Computed values

At the SCAN+rVV10 level, ZnHfN2 (P3m1) shows a heat of formation of -1.26 eV atom⁻¹.
At the r2SCAN meta-GGA level, ordered In0.625Al0.375P0.5Sb0.5 (R3m) (at the lattice parameters of In5Al3As4Sb4) shows an avg. NN distance r_NN of 2.598 Å and a mean distance d_avg of the 4 nearest atoms from the P site of 2.605 Å.
According to DFT-LDA, In2GeI4 (C2/m) has a calculated E_gap of 0.81 eV.
According to MACE-MPA-0 (machine-learned potential), BaAuZn2 (R-3m) has a lowest zone-center optical phonon frequency (negative if imaginary) of 10.04 cm⁻¹.
According to DFT (PBEsol), Ru5PtAl6 (C2/m) (remark: doubtful: it relaxed to a cell whose proportions differ from the given one's by over 8%) has a calculated E_gap of 0.00 eV.
At the optB88-vdW level, MnRh2Al3 (P4/mmm) ((001) biaxial strain, ε = +0.75%) shows an electronic density of states near the Fermi level (within about 0.2 eV) of 0.367 states/eV per atom, a spin polarisation near the Fermi level of -2.05 % and a largest single-site spin moment (m_max) of 2.269 μB.
At the r²SCANh level, CsAuCdTe2 (Cmme) shows a calculated minimum direct band gap of 2.804 eV.
At the PET-OMAD-S (machine-learned potential) level, BaAg2Te2 (I4/mmm) shows a C44 of 11.49 GPa, a Voigt-Reuss-Hill Poisson ratio ν_VRH of 0.337, an aggregate compressional wave velocity V_P of 3.038 km/s, a transverse wave speed c_T in a polycrystalline solid of 1.508 km/s and a Debye temperature (elastic) of 165.9 K.
According to DFT (PBEsol), Mg2HfO4 (Imma) has a lowest zone-center optical phonon frequency (negative if imaginary) of 77.28 cm⁻¹, an average ε_∞ of 3.626 and a static refractive index n(0) averaged over directions of 1.904.
According to rVV10, iodine trifluoride (Cmc21) (pressurized to 4 GPa) (remark: without LO-TO splitting) has an ω_max(Γ) of 548 cm⁻¹.
At the r2SCAN meta-GGA level, Cs4AuLiAs2 (C2/m) shows a static ε_r of 13.1.
At the DFT-LDA level, Sr4ZnAu (P4/mmm) shows a cell volume per atom of 34.6 Å3/atom.
According to MS0, SrZnOTe (P63mc) has a cell volume per atom of 23.5 Å3/atom.
At the DFT (PBEsol) level, Nb5Pt (Cmmm) shows a lowest zone-center optical phonon frequency (negative if imaginary) of 95.14 cm⁻¹.
At the r2SCAN meta-GGA level, YSbO3 (R3m) shows a maximum zone-centre vibrational frequency of the computational cell of 717.1 cm⁻¹.
According to DFT (PBEsol), SrPtZn2 (R-3m) (at the lattice parameters of SrPtAl2) has an in-plane ρλ product of 10.70 10⁻¹⁶ Ω m² and a ρλ along the c-axis of 48.15 10⁻¹⁶ Ω m².
Experiment gives unstrained LaNiO3 (R-3c) a band gap of 0 eV (a metal, no gap). According to HSE12s, LaNiO3 (Imma) (+0.75% shear strain between [010] and [001]) has a calculated E_gap of 0.00 eV.
At the SevenNet-l3i5+D3(BJ) (machine-learned potential) level, Ga4SnBi2Se (I-42m) shows a heat of formation of 0.00 eV atom⁻¹.
According to r2SCAN meta-GGA, SrIrGe3 (Fmm2) has a lattice parameter a of 6.324 Å, a unit-cell parameter b of 6.338 Å, a unit cell dimension c of 10.10 Å, a volumetric mass density of 8.164 g/cm^3, an avg. NN distance r_NN of 2.608 Å and an average distance from Sr to its 17 nearest neighbors of 3.396 Å.
At the HSE06 hybrid DFT level, Cs3SeO4H (P-43m) (at the lattice parameters of Cs3SO4H) shows a calculated E_gap of 3.07 eV.
According to PET-OMat-S (machine-learned potential), CaAuInGa (C2/m) has a heat of formation of -0.57 eV atom⁻¹.
According to r2SCAN meta-GGA, ordered In0.5Ga0.5Se0.75S0.25 (Pm) has a heat of formation of -0.56 eV atom⁻¹.
At the HSE06 hybrid DFT level, Ba2CeRuO6 (Fm-3m) shows a cell volume per atom of 14.7 Å3/atom.
In experiments on CaO (Fm-3m), the volume is 13.95 Å³/atom (298 K, diffraction). According to rigid-ion Morse (force field), calcium oxide (Cmcm) has a cell volume per atom of 14.8 Å3/atom.
At the PET-OMat-S (machine-learned potential) level, HfNi2Cu3 (Cmmm) shows a maximum zone-centre vibrational frequency of the computational cell of 361.9 cm⁻¹.
At the HSE06 hybrid DFT level, In3AlP3Sb (Pmm2) (+2% biaxial strain in the (100) plane) shows a lattice parameter a of 4.175 Å, a unit-cell parameter b of 8.547 Å, a unit cell dimension c of 6.086 Å, a volumetric mass density of 4.482 g/cm^3, an avg. NN distance r_NN of 2.527 Å and a shortest bond length from In to its first coordination sphere of 2.566 Å.
According to DFT (PBEsol), antiperovskite Sr3SnO (Pm-3m) (-2.4% biaxial strain in the (001) plane) has an elastic strain energy of 11.25 meV per atom and an average in-plane stress (tensile positive) of -3.007 GPa.
At the r2SCAN meta-GGA level, TaNiSi (P-62m) shows an electronic density of states near the Fermi level (within about 0.2 eV) of 0.690 states/eV per atom.
According to DFT (PBEsol), BaZnCu2P2 (P-3m1) has an electronic density of states near the Fermi level (within about 0.2 eV) of 0.113 states/eV per atom.
At the HSE03 level, La2CuOsSi6 (Amm2) shows an electronic density of states near the Fermi level (within about 0.4 eV) of 0.283 states/eV per atom and a mixing enthalpy with respect to I4mm LaCuSi3 and I4mm LaOsSi3 of -24.39 meV per atom.
At the PET-OMat-S (machine-learned potential) level, CaIrSn (P4/nmm) ((001) biaxial strain, ε = +1.5%) shows a lowest zone-center optical phonon frequency (negative if imaginary) of 76.18 cm⁻¹.
According to r2SCAN meta-GGA, NiRh2Zn3 (P4/mmm) (on the lattice of NiAu2Zn3) has a basal-plane ρ_e-ph at 300 K of 9.098 micro-ohm cm, a phonon-limited resistivity along the c axis at 300 K of 12.41 micro-ohm cm, an electron-phonon mass enhancement parameter λ of 0.186 and an electronic mean free path ℓ at 300 K of 13.11 nm.